formula & space group & system & functional & remark & result & measured \\
\hline
Al$_2$As$_3$In & No. 156 & under uniaxial strain of +2.4% in the [0001] direction, other dimensions fixed & DFT-PBEsol & - & mean nearest-neighbour distance 2.511 Å; shortest In–neighbor distance in the first coordination shell 2.592 Å; first-shell In bond distance (max.) 2.671 Å & - \\
ordered Mg$_{0.2}$Zn$_{0.8}$O & No. 12 & - & DFT-PBEsol & - & formation enthalpy -1.64 eV atom⁻¹ & - \\
AlB2-type yttrium diboride & No. 191 & -1.5% [1-100] uniaxial strain & DFT (LDA) & - & cell volume per atom 11.4 Å^3/atom & unstrained YB2 (P6/mmm): volume = 11.98 Å³/atom (diffraction) \\
Hg6SeS2Te3 & P31m & - & PET-OMat-S (machine-learned potential) & - & lowest zone-centre optic mode frequency (negative when imaginary) 17.88 cm-1 & - \\
Si2N2O & Cmc21 & +2% biaxial strain in the (100) plane & PBE0@PBE & - & calculated electronic band gap 7.04 eV & - \\
beta-BaCu$_2$S$_2$ & - & - & DFT-HSE06 & - & calculated smallest direct gap 1.345 eV & BaCu2S2 (α, Pnma): band gap = 2.3 eV \\
manganese(II) selenide & No. 194 & - & revPBE & not the ground state & magnetic moment 2.34 μB/atom & - \\
MgO$_6$Sn$_5$ & No. 99 & external pressure of 4 GPa & r2SCAN+D3(BJ) & - & calculated electronic band gap 0.00 eV & - \\
SnSiO4 & C2 & -1% uniaxial strain along [001] & DFT-PBE & - & first-shell Si bond distance (max.) 1.642 Å; average transverse strain 0.117 % & - \\
InSb$_3$SeTe$_5$ & No. 6 & - & DFT (LDA) & - & formation enthalpy -0.18 eV atom⁻¹ & - \\
HgBe3S3Se & P3m1 & - & PET-OMat-S+D3(BJ) (machine-learned potential) & - & lowest zone-centre optic mode frequency (negative when imaginary) 36.71 cm-1 & - \\
ordered In$_{0.5}$Ga$_{0.5}$SbN$_2$ & No. 156 & - & DFT-PBEsol & - & cell volume per atom 16.7 Å^3/atom & - \\